TaHf2S3Se3 (Cm); HSE06 (remark: doubtful: it includes the strain energy of another functional's geometry); E_form: -1.39 eV atom⁻¹
ordered HfSn0.5Ge0.5O4 (Pmmm, no. 47); SevenNet-0 (machine-learned potential); shear modulus (VRH average): 89.83 GPa; Young's modulus (Voigt–Reuss–Hill average): 232.3 GPa; frequency of the highest optical mode at Γ in the computed cell: 771.4 cm-1; relative energy vs. Immm ordering: 8.746 meV atom⁻¹; Poisson's ratio (Voigt–Reuss–Hill average): 0.293; longitudinal wave velocity of the polycrystalline aggregate: 6.260 km/s
CsBe4P3 (P4/mmm, no. 123); r²SCAN; cell length a: 3.681 angstrom; unit-cell parameter c: 10.12 angstrom; mass density: 3.173 g/cm³; average nearest-neighbor distance: 2.364 angstrom
ordered Mo0.5W2.5Ta (Pm, no. 6); HSE06; calculated band gap: 0.00 eV
Y6Al3O2 (I4/mmm); GGA-PBEsol; wavenumber of the lowest-lying optical phonon at the Brillouin zone centre (negative if imaginary): 53.97 cm-1
K2LiYb3S6 (C2/m, no. 12); GGA-PBEsol (remark: doubtful: a missing or small moment may come from starting with too little spin, or none); N(E) within ~0.4 eV of EF: 3.102 states/eV per atom
ordered Al1.5Ga0.5Se3 (Cm, no. 8); GGA-PBEsol; harmonic average of the effective mass of holes over crystal directions: 0.464 m_e
HgTe (P6_3/mmc, no. 194), under 0.5 GPa pressure; HSE06 (remark: doubtful: it relaxed to a cell whose proportions differ from the given one's by over 8%); calculated band gap: 0.00 eV; vs measured: HgTe (zincblende, F-43m) at ambient pressure: band gap 0.0 eV (298 K, zero-gap, direct)
Zr2Ag2In3Sn (Fmmm, no. 69); vdW-DF-cx; N(E) within ~0.2 eV of EF: 0.372 states/eV per atom
CS2 (P4_2/mnm, no. 136), biaxial ε∥ = +0.75%, (001) plane; LDA; electron band mass: 0.83 m_e
ordered AlP0.2Sb0.8 (I-4, no. 82), under 4.5 GPa pressure; HSE06 (remark: doubtful); electron band mass: 0.31 m_e
C20H10N2 (P-1, no. 2); non-SCC DFTB+LJ (tight binding); calculated minimum direct band gap: 1.576 eV
TlHF2 (R-3m, no. 166); r²SCAN; wavenumber of the lowest-lying optical phonon at the Brillouin zone centre (negative if imaginary): 76.87 cm-1
Ga2AsBi (I-42d), at 1.5 GPa; GGA-PBEsol; calculated band gap: 0.00 eV
SrNiCuSi (P6_3mc, no. 186); GGA-PBEsol; volume: 18.6 A^3/atom
CaLa2CoBi (Imma, no. 74); vdW-DF3-opt1; N(E) within ~0.2 eV of EF: 0.697 states/eV per atom
SrClI (C2/m, no. 12); rev-vdW-DF2; volume: 36.1 A^3/atom
C4H5ClN2O4 (P2_1/c, no. 14), under 1.5 GPa pressure; rVV10 (remark: doubtful); harmonic average of the effective mass of holes over crystal directions: 8.327 m_e
ordered In0.2Ga0.8P0.2As0.8 (R3m, no. 160), under 6 GPa pressure; HSE06; calculated minimum direct band gap: 1.304 eV
Cs2HAuBr6 (I4/mmm, no. 139); r²SCAN (remark: doubtful); harmonic average of the effective mass of holes over crystal directions: 1.555 m_e
B1 AlN, -2% uniaxial deformation along [110]; HSE12; volume: 8.0 A^3/atom; vs measured: unstrained AlN (P63mc): volume 10.43 Å³/atom (diffraction)
RuPt4Zn (P4/mmm, no. 123); rev-vdW-DF2; N(E) within ~0.2 eV of EF: 0.833 states/eV per atom
Mg4RhPd2Ag (R-3m, no. 166); PBEsol+DMFT; long-time d-shell moment in the paramagnet (maximum over sites): 0.052 Bohr magnetons; largest instantaneous d-shell magnetic moment: 0.870 Bohr magnetons; m*/m_band: 1.021
Ba2Zn2Pb (C2/c, no. 15); GGA-PBEsol; elastic-constant Debye temperature TD: 151.9 K